SnGeBi<sub>4</sub>Te<sub>8</sub> (C2/m) by vdW-DF-C09 -> volume 33 Å³/atom
tantalum vanadium sulfide (TaVS<sub>5</sub>) (Pm) by PBE -> volume 22 Å³/atom
Al<sub>4</sub>Sb<sub>3</sub>P (P-43m), P-43m order by PBEsol -> volume 27 Å³/atom
ZrSiC<sub>2</sub> (R3m), +2.25% uniaxial strain along [0001] by PET-MAD-S 1.6+D3(BJ) (machine-learned potential) -> volume 13 Å³/atom
GeMoCSn (P3m1) by PBEsol -> volume 18 Å³/atom
MoRh9 (P-6m2) by PET-MAD-S 1.6 (machine-learned potential) -> volume 14 Å³/atom
Ge3Si5 (Cm), at 8 GPa by PBE -> volume 20 Å³/atom
InBAlN<sub>3</sub> (P3m1) by PET-MAD-S 1.6 (machine-learned potential) -> volume 11 Å³/atom
AsCl<sub>3</sub> (P2<sub>1</sub>2<sub>1</sub>2<sub>1</sub>), -3% uniaxial strain along [001] by MACE-MPA-0+D3(BJ) (machine-learned potential) -> volume 30 Å³/atom
aluminum gallium nitride (AlGa<sub>3</sub>N<sub>4</sub>) (Cm), Cm order with 46% unlike pairs by PBEsol -> volume 11 Å³/atom
Mn-Fe-Ni compound MnFe<sub>2</sub>Ni<sub>3</sub> (C2/m), -3% uniaxial strain along [100] by MACE-MPA-0 (machine-learned potential) -> volume 11 Å³/atom
SnSiO4 (P-421m), -0.75% biaxial strain in the (001) plane by MACE-MPA-0 (machine-learned potential) -> volume 10 Å³/atom
Nb-Mo compound Nb<sub>2</sub>Mo<sub>3</sub> (C2/m), -1% uniaxial strain along [100] by MACE-MPA-0 (machine-learned potential) -> volume 17 Å³/atom
TiHfCN (R3m), +1.2% uniaxial strain along [1-100] by PBE -> volume 11 Å³/atom
HfNbO4 (Cmmm) by PBEsol -> volume 12 Å³/atom
Mg-Ag-Zn compound MgAgZn<sub>2</sub> (Fm-3m) by PBE+D3(BJ) -> volume 16 Å³/atom
wurtzite GaN (P63mc), at 16 GPa by Stillinger-Weber (force field) -> volume 11 Å³/atom; vs expt.: GaN (P63mc) at ambient pressure: volume 11.52 Å³/atom (diffraction)
titanium niobium nitride (Ti<sub>2</sub>Nb<sub>3</sub>N<sub>5</sub>) (R-3m) by PBE -> volume 10 Å³/atom
Au-Cu compound Au<sub>5</sub>Cu (R32) by PBE -> volume 17 Å³/atom
Na<sub>6</sub>S<sub>5</sub>O (P3) by MACE-MPA-0 (machine-learned potential) -> volume 23 Å³/atom
RuPdNi2Si4 (Pm) by PET-OMAD-S (machine-learned potential) -> volume 13 Å³/atom
diamond-cubic Ge by PBEsol -> volume 23 Å³/atom; vs expt.: volume 22.64 Å³/atom (298 K, diffraction)
zirconium titanium oxide (ZrTi<sub>3</sub>O<sub>8</sub>) (C222) by PBEsol -> volume 12 Å³/atom
PbMgSSe (R3m), at 2 GPa by PBE -> volume 27 Å³/atom
iron sulfide (FeS) (P4/nmm) by optB88-vdW (remark: not the ground state; doubtful: it relaxed to a cell whose proportions differ from the given one's by over 8%) -> volume 14 Å³/atom; vs expt.: volume 16.98 Å³/atom (diffraction)
niobium phosphide (NbP) (P-6m2) by PET-MAD-S 1.6 (machine-learned potential) -> volume 16 Å³/atom
SnGeSe<sub>2</sub> (R-3m), +0.5% biaxial strain in the (0001) plane by PBE -> volume 26 Å³/atom
Cu<sub>3</sub>PTe<sub>4</sub> (I-42m), -1% biaxial strain in the (100) plane by MACE-MPA-0 (machine-learned potential) -> volume 26 Å³/atom
VOCl (Pmmn), -2.4% biaxial strain in the (001) plane by r2SCAN+D3(BJ) -> volume 16 Å³/atom; vs expt.: unstrained VOCl (Pmmn): volume 16.44 Å³/atom (diffraction)
CdI2-type CoBr<sub>2</sub> by rev-vdW-DF2 -> volume 24 Å³/atom
Cu2Ti3TeP6O24 (R3), +3% biaxial strain in the (0001) plane by r²SCAN -> volume 13 Å³/atom
scandium aluminum gallium nitride (Sc<sub>4</sub>AlGaN<sub>6</sub>) (C2/m), +2.4% biaxial strain in the (001) plane by PBE -> volume 11 Å³/atom